First-principles data

1. dolomite-type barium titanium borate [R-3]: r2SCAN+U mass density 4.17 g/cc, energy relative to competing phases -15 meV/atom
2. ordered Mg0.5Cd0.5S [Cmmm]: r2SCAN+rVV10 mass density 3.36 g/cc, cohesive energy (E_coh) 3.50 eV/atom
3. Mn2SmSiC [Cmcm]: DFT (PBE) volume per atom 14.2 A^3/atom
4. ordered Na0.5Li0.5N3 [C2/m], no spin: r2SCAN meta-GGA heat of formation -0.14 eV/atom
5. potassium titanium phosphide K2TiP2 [P-4m2]: r2SCAN meta-GGA heat of formation -0.56 eV/atom
6. SrOsNbO6 [P312]: r2SCAN meta-GGA net magnetic moment μ 0.00 Bohr magnetons per atom
7. Pt2SeCl2 [Imm2]: r2SCAN+rVV10 heat of formation -0.30 eV/atom
8. Th2LaPS4 [P21/c]: r2SCAN+rVV10 volume per atom 23.6 A^3/atom
9. lutetium indium zirconium oxide Lu2In2Zr3O12 [P1]: r2SCAN meta-GGA heat of formation -3.24 eV/atom
10. magnesium beryllium oxide MgBeO2 [I-42d]: HSE06 hybrid DFT calculated band gap 6.52 eV
11. NaYO2 [C2/c]: HSE06 hybrid DFT volume per atom 13.6 A^3/atom [experiment: volume 13.62 Å³/atom (diffraction)]
12. silver nickel fluoride AgNiF5 [C2/c]: r2SCAN+U ferromagnetic stabilization energy at fixed geometry -9.6 meV per magnetic atom, change in the magnetic energy difference (antiparallel minus parallel) per 1% volume increase -0.25 meV per magnetic atom, ratio of local moment magnitudes in the ferromagnetic state to those in the antiferromagnetic state 1.02, excess volume ΔV/V of the FM configuration over the antiparallel configuration -0.10 %, absolute value of the change in E(↑↓) − E(↑↑) for a volume expansion of 1% 0.25 meV per magnetic atom, abs(ΔV/V) required for degeneracy of the parallel and antiparallel spin configurations 37.4 %
13. potassium magnesium fluoride K3Mg2F7 [I4/mmm]: PBE0 net magnetic moment μ 0.00 Bohr magnetons per atom
14. intermetallic LiGdMg4Cu2 [Immm]: r2SCAN meta-GGA volume per atom 20.0 A^3/atom
15. copper cadmium oxide CuCdO2 [C2]: r2SCAN meta-GGA shear modulus 25 GPa, Young modulus 67 GPa
16. ZrNa2GeSe4 [C2/c]: r2SCAN+rVV10 heat of formation -1.21 eV/atom